Computed values

crystal; symmetry; experiment; method; remark; result
tetragonal K3BeCl5; #140; -; r²SCAN+rVV10; -; average electron effective mass 0.43 m_e
BaPdCuSb2; P4/nmm; -; r2SCAN; -; "free-carrier plasma energy without interband screening 3.95 eV; lowest unscreened intraband plasma energy over electric-field directions 2.77 eV; first (lowest) plasmon energy 12.01 eV; solar absorptance at zero transmittance 49 %; daylight transmission at 10 nm thickness 51 %; spectral width of the hyperbolic regime 0.00 eV"
hexagonal titanium ditelluride (TiTe2); #186; TiTe2 (P-3m1): band gap = 0 eV (metallic, no gap); HSE06; -; calculated band gap including spin-orbit coupling 0.00 eV
rhombohedral Cs3LiNp3Se8; #166; -; r²SCAN+rVV10; -; ΔEf -1.57 eV per atom
AuZnAl4; P4/mmm; -; r2SCAN; -; ΔEf -0.24 eV per atom
monoclinic Ca2MnAl2Si3O13; #11; -; r²SCAN+U; -; magnetization M 0.14 μB/atom
tetragonal CuHg2GaSe4; #121; -; r²SCAN+rVV10; -; "volume-normalised absorption cross-section of a small spherical particle in water over 400–700 nm 11 μm²/μm³; volume-normalised absorption cross-section of a small spherical particle in water over 700–1350 nm 2.3 μm²/μm³"
tetragonal CaMgAl3; #119; -; r2SCAN; -; "shear modulus G 40.9 GPa; Young's modulus 98.1 GPa; Poisson's coefficient ν 0.20; mass density 2.17 g/cc; bulk modulus of elasticity 54.1 GPa; AU 0.17"
Nb2AuC; R-3m; -; r2SCAN; -; "average net Bader charge per Nb atom 1.46 e; average net Bader charge per Au atom -1.01 e; average net Bader charge per C atom -1.91 e"
hexagonal BaPd2Ga; #194; -; r2SCAN; -; "volume-normalised absorption cross-section of a small spherical particle in water over 400–700 nm 28 μm²/μm³; volume-normalised absorption cross-section of a small spherical particle in water over 700–1350 nm 6.1 μm²/μm³"
hexagonal LaPtGe; #187; -; r2SCAN; -; (ρλ)_max (worst transport axis) 20.2 ×10⁻¹⁶ Ω m²
Sr3RhCmO6; R-3c; -; r2SCAN; -; "avg. Bader vol. (Sr) 16.2 Å3; avg. Bader vol. (Rh) 11.5 Å3; average Bader volume of Cm 17.9 Å3; avg. Bader vol. (O) 13.6 Å3"
tetragonal ordered Ta0.5Nb0.5Mo3; #123; -; r2SCAN; -; "imaginary dielectric function ε2 (interband only) at 3 eV 21; imaginary dielectric function ε2 (interband only) at 5 eV 21"
Ag8SiTe6; Pmn21; -; r²SCAN+rVV10; -; "average net Bader charge per Ag atom 0.17 e; average net Bader charge per Si atom 1.03 e; average net Bader charge per Te atom -0.39 e"
tetragonal Ti3PtN; #140; -; r2SCAN; -; "CIE L* 75; color coordinate a* 5; colour coordinate b* 1; C* 5"
tetragonal Hf4FeP; #124; -; r2SCAN; -; "(ρλ)_max (worst transport axis) 28.3 ×10⁻¹⁶ Ω m²; degree of spin polarization of the current 13 %"
triclinic RbMnO2; #2; -; r²SCAN+U; -; volume per atom 17.2 A^3/atom
tetragonal La2PtGa7; #99; -; r2SCAN; -; "CIE L* 82; color coordinate a* 1; colour coordinate b* 1; C* 1"
tetragonal BaLaCrO4; #107; -; r²SCAN+U; -; "Cr 3d orbital occupancy per atom 4.1; centroid of the occupied Cr 3d PDOS (E_VBM = 0) -2.18 eV; O 2p orbital occupancy per atom 5.0; centroid of the occupied O 2p PDOS (E_VBM = 0) -2.58 eV"
monoclinic K2LiVBr6; #12; -; r²SCAN + spin-orbit coupling; -; "orbital moment μL of V for b-axis magnetisation -0.027 μ_B; local orbital moment on V with [0.05 0 1] as the spin quantisation axis -0.036 μ_B"
rhombohedral Na4Y3NpS8; #166; -; r2SCAN; -; site-projected magnetic moment of Np 3.61 μ_B
Rb2CuNi3F12; R-3m; -; r²SCAN+U; -; magnetization M 0.17 μB/atom
EuHfRh2; P4/mmm; -; r2SCAN; -; "avg. Bader vol. (Eu) 18.6 Å3; avg. Bader vol. (Hf) 12.9 Å3; avg. Bader vol. (Rh) 22.8 Å3"
monoclinic ZrPdPt4; #12; -; r2SCAN; -; "avg. Bader vol. (Zr) 11.6 Å3; avg. Bader vol. (Pd) 14.8 Å3; avg. Bader vol. (Pt) 17.4 Å3"
K2TlRuCl6; P-1; -; HSE06; -; calculated bandgap energy 1.96 eV
cubic BaMg3Pt; #221; -; r2SCAN; -; "CIE L* 74; color coordinate a* -2; colour coordinate b* -5; C* 5"
cubic MnCr2Te4; #227; -; r²SCAN+rVV10; -; "Te 5p orbital occupancy per atom 4.6; Te 5p-band center vs. EF (occupied states) -3.27 eV"
orthorhombic Pt5ZnAl2; #65; -; r2SCAN; metallic, and in good metals electrons carry most of the heat; "electronic contribution to the thermal conductivity at 300 K (Wiedemann–Franz law) 35 W/m·K; Pugh's ratio B/G 2.40; longitudinal speed of sound 4.71 km s⁻¹; vt 2.44 km s⁻¹; Debye sound velocity vD 2.73 km s⁻¹; characteristic Debye temperature Θ 334 K; minimum lattice thermal conductivity 0.90 W/m·K"
tetragonal RbAcTe4; #125; -; r²SCAN+rVV10; -; "EFG Vzz (Rb) -1.13 ×10²¹ V/m²; asymmetry parameter of the electric field gradient at Rb 0.00; size of the Rb NMR quadrupolar coupling CQ 3.66 MHz; highest nuclear quadrupole resonance frequency of rubidium 1.83 MHz; EFG Vzz (Ac) 2.76 ×10²¹ V/m²; asymmetry parameter of the electric field gradient at Ac 0.00"
hexagonal YMg14Mn; #187; -; r2SCAN; -; "site-projected magnetic moment of Y 0.15 μ_B; site-projected magnetic moment of Mn 4.38 μ_B"
monoclinic La8Ag2Au; #12; -; r2SCAN; -; "Au 5d orbital occupancy per atom 9.5; Au 5d-band center vs. EF (occupied states) -4.96 eV"
trigonal AcCrPoO6; #163; -; r2SCAN; -; "Po 6p orbital occupancy per atom 1.3; centroid of the occupied Po 6p PDOS (E_VBM = 0) -5.76 eV; O 2p orbital occupancy per atom 4.8; centroid of the occupied O 2p PDOS (E_VBM = 0) -3.24 eV"